GeSe, sheet by DFT-PBE => lowest ω_opt(Γ) (< 0 if imaginary) 73.74 1/cm
germanium dioxide (I41/amd) by hybrid DFT (HSE06) => calculated band gap Eg 3.82 eV [expt.: GeO2 (rutile, P42/mnm): band gap 4.68 eV]
BaSrCr2O6 (Fm-3m) by PET-OMat-S (machine-learned potential) (remark: not the ground state) => atomic volume 12.2 A^3/atom
SiTa (I-4m2) by PET-OMat-S (machine-learned potential) => E_form 0.14 eV atom⁻¹
1T-tin diselenide, at 4 GPa by PET-OMat-S+D3(BJ) (machine-learned potential) => atomic volume 23.1 A^3/atom [expt.: SnSe2 (P-3m1) at ambient pressure: volume 25.74 Å³/atom (diffraction)]
TaLi2SbO6 (R3) by DFT-PBE => E_form -2.21 eV atom⁻¹
InTl2LiF6 (Fm-3m) by DFT-PBE => unit-cell parameter a 8.576 Å, ρ_calc 6.788 g/cc, average nearest-neighbor distance ⟨dNN⟩ 2.306 Å, minimum distance from In to its nearest neighbors 2.119 Å, largest In–ligand distance in the first coordination shell 2.119 Å
NbTi2S6 (P-3m1), at 3 GPa by r²SCAN+rVV10 => unit-cell parameter a 3.361 Å, c-axis lattice parameter 16.66 Å, ρ_calc 3.881 g/cc, average nearest-neighbor distance ⟨dNN⟩ 2.423 Å, ⟨dNN⟩ (Ti site, 6-fold coordination) 2.402 Å
SnSeTe (P3m1), +1% biaxial strain in the (0001) plane by PBE+D3(BJ) => atomic volume 27.1 A^3/atom
Fe2Sr2OS2F2 (I4/mmm), uniaxially strained by +1% along [100] by DFT-PBE => c-axis lattice parameter 18.21 Å, ρ_calc 4.521 g/cc, average nearest-neighbor distance ⟨dNN⟩ 2.357 Å, minimum distance from F to its nearest neighbors 2.485 Å, largest F–ligand distance in the first coordination shell 2.500 Å, mean strain normal to the load axis -0.347 % [expt.: unstrained Fe2Sr2OS2F2 (tetragonal layered oxychalcogenide, I4/mmm): a = 4.036, c = 17.991 Å (300 K, neutron powder diffraction)]
InGaO3 (R-3), +1% uniaxial strain along [1-100] by PET-OMat-S (machine-learned potential) => energy difference ΔE with respect to the unstrained lattice 0.727 meV per atom, σ (uniaxial, tension positive) 2.012 GPa
ZnMg2Cl6 (C2/m), (100) biaxial strain, ε = +1% by HSE06@PBE => calculated minimum direct band gap 6.162 eV
Ni8Ge5Si3 (Pm) by DFT (LDA) => average DOS within approximately ±0.4 eV of the Fermi level 0.316 states/eV per atom
SiH (P-3m1), (0001) biaxial strain, ε = -2% by PET-MAD-S 1.6+D3(BJ) (machine-learned potential) => lowest ω_opt(Γ) (< 0 if imaginary) 408.7 1/cm
ordered Ga0.875Al0.125N (P-4m2) by HSE06@PBE => calculated band gap Eg 3.25 eV
ordered In0.5Al0.5As0.5Sb0.5 (Pmm2), (100) biaxial strain, ε = +0.75% by DFT-PBE (remark: without LO-TO splitting) => highest-frequency Γ mode without LO–TO splitting 312 1/cm